Computed values

Crystal, Space group, Functional, Mn²⁺ photoluminescence (PL) energy [eV]
KCdI3, C2/c, "a hybrid's calculation of manganese's light (HSE06 ΔSCF on r²SCAN+U's structure, scaled to measurement)", 2.248